GGA-PBE predicts that an isolated sheet of Al₂BN₃ has a computed band-gap energy of 3.22 eV.
HSEsol predicts that pyrite-type PdS₂ in Pa3̄, cubic has a computed band-gap energy of 0.00 eV. In experiments on PdS2 (Pbca), the band gap is 0.7 eV.
LDA gives δ-MoN in P63mc (+2% biaxial strain in the (0001) plane, other dimensions held) a computed band-gap energy of 0.00 eV. As measured, unstrained MoN (P63mc) has a band gap of 0 eV (a metal, no gap).
GW (G₀W₀@PBE) predicts that KMgScN₂ in P4̄m2, tetragonal ([001] axis strained by +2.4%, remaining dimensions unchanged) has a computed band-gap energy of 2.51 eV.
GW (G₀W₀@PBEsol) gives Mg₂ZnO₃ in P3̄m1, trigonal (biaxially strained by +3% in the (0001) plane) a computed band-gap energy of 4.85 eV.
SCAN predicts that ordered Si₀.₅Ge₀.₅ in P3m1, trigonal has a computed band-gap energy of 0.44 eV. As measured, Si0.5Ge0.5 (alloy, amorphous) has an optical gap of 1.43 eV (film, hydrogenated a-Si,Ge:H, about 50 at.% Ge, magnetron sputtered, Tauc plot).
GGA-PBEsol gives Li₄Mg in C2/m, monoclinic (biaxially strained by -1.5% in the (001) plane) a computed band-gap energy of 0.00 eV.
HSE gives SbNbS4 in Cmmm a computed band-gap energy of 0.00 eV.
LDA predicts that ordered W₀.₅Mo₀.₅O₂ in P6̄m2, hexagonal (uniaxial [11̄00] strain of +0.5%) has a computed band-gap energy of 0.41 eV.
HSE06+D3(BJ) predicts that NaAgS in Pnma has a computed band-gap energy of 1.06 eV.
HSE06@PBE predicts that KInP2S7 in C2 has a computed band-gap energy of 3.13 eV.
r²SCAN gives Tl3Mg in P63/mmc (-3% uniaxial strain along [11-20]) a computed band-gap energy of 0.00 eV.
GGA-PBEsol predicts that CaPbHf₂O₆ in P4mm, tetragonal has a computed band-gap energy of 2.96 eV.
r²SCAN gives ZrTaNb2N4 in P-6m2 a computed band-gap energy of 0.00 eV.
LDA+U gives ZnSnO₂ in P4mm, tetragonal a computed band-gap energy of 1.40 eV.
r²SCAN gives Li3Cu in Pm-3m (on the lattice of Au3Cu) a computed band-gap energy of 0.00 eV.
HSE gives SrCaTi2O6 in Cmmm (on the lattice of SrCaZr2O6) a computed band-gap energy of 2.97 eV.
GGA-PBEsol gives Zr₂CuSe₄ in Fd3̄m, cubic (biaxially strained by +0.5% in the (110) plane) a computed band-gap energy of 0.00 eV.
HSE gives Cd2HgSeTe2 in I-4m2 a computed band-gap energy of 0.81 eV.
optB88-vdW predicts that Ni₃Cu₃Sn₂ in Amm2, orthorhombic ((001) biaxial strain, ε_∥ = +1.5%, ε_⊥ = 0) has a computed band-gap energy of 0.00 eV.
vdW-DF-C09 gives LiFeN in P6₃mc, hexagonal (uniaxial [0001] strain of -0.75%) (remark: doubtful: the gap is so narrow that the bands may be crossed or inverted) a computed band-gap energy of 0.12 eV.
r²SCAN gives Mg3NF3 in Pm-3m a computed band-gap energy of 4.33 eV.
HSE03 predicts that ordered Hf₀.₅Ti₀.₅O₂ in I4₁/amd, tetragonal (constrained to the HfSiO₄ lattice) has a computed band-gap energy of 5.50 eV. Measurements on Hf0.5Ti0.5O2 (orthorhombic, Pbcn) find an optical gap of 3.42 eV (film, as deposited, indirect allowed transition, XPS Hf:Ti 0.48:0.52, optical absorption).
HSE06@PBE gives ordered Mg₀.₅Zn₀.₅F₂ in Cmmm, orthorhombic (uniaxial [010] strain of +0.8%) a computed band-gap energy of 7.71 eV.
PBE+D3(BJ) gives 6H-CdI₂ in P3̄m1, trigonal (biaxially strained by +3% in the (0001) plane) a computed band-gap energy of 2.12 eV. When unstrained CdI2 (phase not stated) is measured, the band gap is 3.48 eV.
GGA-PBEsol gives ZrSi₂C₂Sn in Imm2, orthorhombic (constrained to the GeSi₂C₂Sn lattice) a computed band-gap energy of 0.00 eV.
HSE06@PBE gives beta-Si3N4 in P63/m (+1.5% biaxial strain in the (0001) plane) a computed band-gap energy of 5.77 eV. Measurements on unstrained Si3N4 (amorphous) find a band gap of 5.0 eV (approximate value).
r²SCAN+D3(BJ) predicts that LaSb₂As₃ in P6̄m2, hexagonal (biaxially strained by +1.5% in the (101̄0) plane) has a computed band-gap energy of 0.00 eV.
GGA-PBE predicts that Ga₆PNAs₃Sb in Cm, monoclinic has a computed band-gap energy of 0.00 eV.
HSE06@PBE gives Hf2ZrS5Se in P3m1 (-0.75% biaxial strain in the (0001) plane) a computed band-gap energy of 1.28 eV.
HSE06@PBE gives rhombohedral MoS₂ (+1.5% [0001]/[112̄0] shear strain) a computed band-gap energy of 1.24 eV.
GFN1-xTB (tight binding) predicts that 18H-SiC has a computed band-gap energy of 2.31 eV. When SiC (21R) is measured, the band gap is 2.85 eV (4 K, indirect, exciton energy gap (exciton binding energy not added)).